First-principles data

| formula | space group | case | theory | remark | highest-frequency Γ mode without LO–TO splitting [1/cm] | measured |
|---|---|---|---|---|---|---|
| LaScCu2O2Te2 | P4mm | - | GGA-PBEsol | without LO-TO splitting | 449 | - |
| GeF4 | I-43m | at 1 GPa | rVV10 | without LO-TO splitting | 702 | - |
| MgLaAuP2 | P3m1 | - | GGA-PBEsol | without LO-TO splitting | 333 | - |
| CV2 | P-3m1 | ε = +3% along [0001], all other strain components zero | HSE06 hybrid DFT | without LO-TO splitting | 688 | - |
| Ti4Cr | I4/m | - | SevenNet-l3i5 (machine-learned potential) | without LO-TO splitting | 214 | - |
| ordered Zn2Se0.5S0.5Po | I-4 | under uniaxial strain of +3% in the [110] direction | HSEsol | without LO-TO splitting | 286 | - |
| SrGeSO6 | P312 | - | r2SCAN meta-GGA | without LO-TO splitting | 804 | - |
| MgWO4 | Cmcm | - | PET-OMAD-S (machine-learned potential) | without LO-TO splitting | 975 | MgWO4 (wolframite, P2/c): highest zone-centre phonon 916.8 cm⁻¹ (highest Raman-active mode (Ag); infrared modes not listed, Raman spectroscopy) |
| trigonal Se | - | (10-10) plane strained biaxially by -1.5% | rVV10 | without LO-TO splitting | 198 | unstrained Se (P3221): highest zone-centre phonon 237 cm⁻¹ (Raman-active A1 mode) |
| Rh7Ga | Fm-3m | with the lattice vectors of Co7Ga | GGA-PBEsol | without LO-TO splitting | 445 | - |
| NiAuSn | I4/mmm | under uniaxial strain of -0.75% in the [100] direction | r2SCAN meta-GGA | without LO-TO splitting | 199 | - |
| Ru2CuAl3 | Cmmm | - | PET-OMat-S (machine-learned potential) | without LO-TO splitting | 381 | - |
| ordered In0.75Ga0.25P0.5Sb0.5 | Pmm2 | - | r2SCAN meta-GGA | without LO-TO splitting | 305 | - |
| Ni2Cd3 | P-3m1 | - | HSE06 hybrid DFT | without LO-TO splitting | 201 | - |
| Sn4SSe2Te | C2/m | - | PET-OMAD-S (machine-learned potential) | without LO-TO splitting | 167 | - |
| Mg2Al2S2Se3 | P-3m1 | under uniaxial strain of -1.5% in the [1-100] direction | r²SCAN+D3(BJ) | without LO-TO splitting | 584 | - |
| anti-CdI2-type Ti2O | - | - | HSE12s | without LO-TO splitting | 511 | - |
| CuAlSn2O6 | R3 | at 4 GPa | GGA-PBEsol | without LO-TO splitting | 663 | - |
| ordered InAs0.5P0.25Sb0.25 | I-4 | (001) plane strained biaxially by +2% | GGA-PBEsol | without LO-TO splitting | 286 | - |
| CaTe | P6_3/mmc | - | HISS | without LO-TO splitting | 255 | - |
| CsIF6 | R-3 | (10-10) plane strained biaxially by -1% | r2SCAN meta-GGA | without LO-TO splitting | 566 | - |
| Y2ScPt6Pd3 | C2/m | (010) plane strained biaxially by -1.5% | r2SCAN meta-GGA | without LO-TO splitting | 232 | - |
| ordered CdS0.8Se0.2 | R3m | at 6 GPa | r2SCAN meta-GGA | without LO-TO splitting | 329 | - |
| BaMgOPo | P63mc | +3% biaxial strain in the (0001) plane | HSE06 hybrid DFT | without LO-TO splitting | 636 | - |
| Ga3BN3As | P3m1 | - | r2SCAN meta-GGA | without LO-TO splitting | 888 | - |
| AuIn2 | Fm-3m | -1.6% uniaxial strain along [111] | PET-OMAD-S (machine-learned potential) | without LO-TO splitting | 122 | - |
| CuSbTe | Pnma | - | r2SCAN meta-GGA | without LO-TO splitting | 197 | - |
| Hg3S2Se | Imm2 | with the lattice vectors of Cd3S2Se | PET-MAD-S 1.6 (machine-learned potential) | without LO-TO splitting | 279 | - |
| TeSe3O8 | Ama2 | -3% uniaxial strain along [010] | rVV10 | without LO-TO splitting | 835 | - |
| Au2In2BiSb | P-4m2 | (001) biaxial strain, ε_∥ = +3%, ε_⊥ = 0 | PET-OMat-S (machine-learned potential) | without LO-TO splitting | 106 | - |
| MgAuZn2Se4 | I-42m | (001) plane strained biaxially by +2.4% | GGA-PBEsol | without LO-TO splitting | 275 | - |
| Zr6WPt | I4/mmm | with the lattice vectors of Nb6WPt | HSE06 hybrid DFT | without LO-TO splitting | 252 | - |